At the DFT (r2SCAN) level, Pd1 Pt2 Si4 Ti1 (Pm, No. 6) shows a volume of 15 Å³ per atom.
As measured, TaPd3 (I4/mmm) has a volume of 15.01 Å³/atom (diffraction). According to EAM (force field), TiAl3-type TaPd3 has a volume of 16 Å³ per atom.
According to PBE+D3(BJ), Hf3 S4 Se2 (Cm, No. 8) has a shortest distance from S to its first shell of neighbours of 2.522 Å and a longest distance from S to its first shell of neighbours of 2.548 Å.
At the DFT (PBE) level, Al1 As1 Pd1 Ti1 (Pmn21, No. 31) (+1.6% strain applied along the [010] axis) shows a lattice constant a of 3.567 Å, a lattice constant b of 5.917 Å, a lattice constant c of 6.515 Å, a density of 6.187 g/cm³, a mean distance to the nearest neighbour of 2.552 Å and a shortest distance from As to its first shell of neighbours of 2.564 Å.
According to DFT (PBE), HgZnSeTe (R3m) has a volume of 30 Å³ per atom.
According to DFT (PBEsol), Al2 La1 O6 Y1 (P4/mmm, No. 123) (remark: doubtful) has a hole mass (harmonic mean over directions) of 0.834 m_e.
According to GLLB-SC, Nb1 O5 Ta1 (I4mm, No. 107) (8 GPa) has a calculated band gap of 3.6 eV.
According to DFT (PBE), As2 Ga1 P1 Sb2 (I-4m2, No. 119) has a formation energy of 0.2 eV per atom.
At the GW (G0W0@PBE) level, As1 B2 Sb1 (P-4m2, No. 115) ((001) biaxial strain, ε = +2%) shows a calculated band gap of 1.1 eV.
Experiment gives unstrained GaN (zincblende, F-43m) a band gap of 3.27 eV (direct). At the HSE06@PBE level, zinc-blende GaN (F-43m) (-1.2% biaxial strain in the (001) plane) shows a calculated band gap of 3.1 eV.
When Sn (I41/amd) is measured, the bulk modulus is 52 GPa. According to DFT (PBEsol), simple cubic tin has a bulk modulus of 55 GPa.
According to DFT (PBEsol), TaNbP2 (Imm2) (-0.5% uniaxial strain along [100]) has an energy relative to the unstrained cell of 0.331 meV/atom and a uniaxial stress, positive in tension of -1.339 GPa.
At the DFT (PBE) level, As1 Pd1 V4 (P4/mcc, No. 124) shows a largest spin moment on one atom of 0.000 μB.
At the PW91 level, As1 Au1 Cu2 S4 (P-42m, No. 111) shows a density of states within about 0.2 eV of the Fermi level of 0.535 states/eV per atom.
At the PBE+D3(BJ) level, gallium bismuthide (P4/nmm, No. 129) shows a volume of 26 Å³ per atom.
At the rSCAN level, Cd1 Cu1 La1 Pd1 (F-43m, No. 216) shows a density of states within about 0.2 eV of the Fermi level of 0.511 states/eV per atom and a mean Fermi velocity of 5.718 10⁵ m/s.